C12H6O4·2H2O (P-1): calculated and measured properties

### Volume
| source | value | notes |
|---|---|---|
| r2SCAN+rVV10 | 9.64 Å³/atom | calculated |
| lab | 10.78 Å³/atom | 293 K, diffraction |